## W3GaC2 in P63/mmc, -1.6% biaxial strain in the (0001) plane
PBEsol results
average volume per atom: 12.0 Å³/atom

## tetragonal Al4 In1 N1 Sb4 in I-4, #82, external pressure of 1 GPa
PET-OMat-S (machine-learned potential) results
average volume per atom: 24.9 Å³/atom

## orthorhombic ordered Hf0.5Ti0.5Cr2 in Pmma, #51, under uniaxial strain of -1.5% in the [100] direction
r2SCAN+rVV10 results
average volume per atom: 13.8 Å³/atom

## Sc4Ag2MgAl in R-3m, +2.25% uniaxial strain along [11-20]
r2SCAN results
average volume per atom: 20.9 Å³/atom

## orthorhombic Co2 Ge1 Ru1 Si2 in Amm2, #38, under uniaxial strain of +2% in the [001] direction
r2SCAN results
average volume per atom: 11.9 Å³/atom

## orthorhombic Cd3 Mn1 Pt4 in Pmmm, #47
r2SCAN results
average volume per atom: 16.5 Å³/atom

## hexagonal As1 C2 Nb4 Zn1 in P-6m2, #187
PBEsol results
average volume per atom: 14.1 Å³/atom

## trigonal Sb2 Zn1 in P-3m1, #164
TM results
average volume per atom: 23.5 Å³/atom

## Si in I4/mmm
rVV10 results
average volume per atom: 14.8 Å³/atom
experiment: Si (Fd-3m): volume = 20.02 Å³/atom (298 K, diffraction)

## hexagonal Sc1 V2 in P6/mmm, #191, +2% (0001) biaxial strain
r2SCAN results
average volume per atom: 16.8 Å³/atom

## tetragonal ordered W0.5Mo0.5Ge0.5Si1.5 in P4mm, #99, +1.5% (001) biaxial strain
PBEsol results
average volume per atom: 14.1 Å³/atom

## tetragonal Cu4 O3 in I41/amd, #141
r2SCAN results
average volume per atom: 11.9 Å³/atom
experiment: volume = 12.09 Å³/atom (diffraction)

## monoclinic C4H2N2O4 in P21/c, #14, external pressure of 1.5 GPa
r2SCAN+D3(BJ)-ATM results
average volume per atom: 9.1 Å³/atom
experiment: C4H2N2O4 (P21/c) at ambient pressure: volume = 10.12 Å³/atom (293 K, diffraction)

## monoclinic C4H3Cl2NS in P21/c, #14, external pressure of 3 GPa
HSE06+D3(BJ) results
average volume per atom: 12.2 Å³/atom
experiment: C4H3Cl2NS (P21/c) at ambient pressure: volume = 15.05 Å³/atom (293 K, diffraction)

## triclinic C6H6N4O2 in P-1, #2, +3% (001) biaxial strain
r2SCAN+D3(BJ) results
average volume per atom: 9.2 Å³/atom
experiment: unstrained C6H6N4O2 (P-1): volume = 9.31 Å³/atom (153 K, diffraction)

## trigonal N3 Sc1 Sn2 in P-3m1, #164
r2SCAN results
average volume per atom: 13.2 Å³/atom

## tetragonal Ga4 Pt1 Sr2 Zn3 in P-4m2, #115
r2SCAN+SOC results
average volume per atom: 20.0 Å³/atom

## orthorhombic Ba3 C1 in Cmme, #67
HSE06 results
average volume per atom: 44.0 Å³/atom

## hexagonal B2 Ir3 Pu1 in P6/mmm, #191
PBEsol results
average volume per atom: 13.2 Å³/atom

## tetragonal scandium niobate in P-4m2, #115
HSE06 results
average volume per atom: 10.5 Å³/atom

## monoclinic Ge6 Pb1 Se6 Sn1 Te2 in Pm, #6
PBEsol results
average volume per atom: 24.2 Å³/atom

## monoclinic Hf2 S1 Se5 V1 in Cm, #8
r2SCAN+D3(BJ) results
average volume per atom: 23.0 Å³/atom

## orthorhombic Co2 Ir1 Nb1 in Amm2, #38
PET-OMat-S (machine-learned potential) results
average volume per atom: 13.3 Å³/atom

## Nb5Mo3 in P4/mmm, at 15 GPa
PBEsol results
average volume per atom: 15.6 Å³/atom

## orthorhombic Cu3 Mo2 Pt6 W1 in Cmmm, #65, -2% (001) biaxial strain
EAM (force field) results
average volume per atom: 14.4 Å³/atom

## Fe7Cu in Fm-3m
r2SCAN results
average volume per atom: 12.0 Å³/atom

## KAg3S2 in R-3m
PBEsol results
average volume per atom: 22.5 Å³/atom

## orthorhombic B1 H5 I1 N1 in Cmc21, #36
LDA results
average volume per atom: 11.0 Å³/atom

## NaCuMnSe2 in Cm, -1.6% biaxial strain in the (001) plane
r2SCAN results
average volume per atom: 20.3 Å³/atom

## SnSi2 in Pmna
r2SCAN results
average volume per atom: 24.1 Å³/atom

## tetragonal B2 Fe2 Hf1 in I4/mmm, #139, +1.5% (001) biaxial strain
PBEsol results
average volume per atom: 10.3 Å³/atom

## cubic Co1 Ni3 Se4 in P-43m, #215, -1.5% (110) biaxial strain
PBEsol results
average volume per atom: 17.4 Å³/atom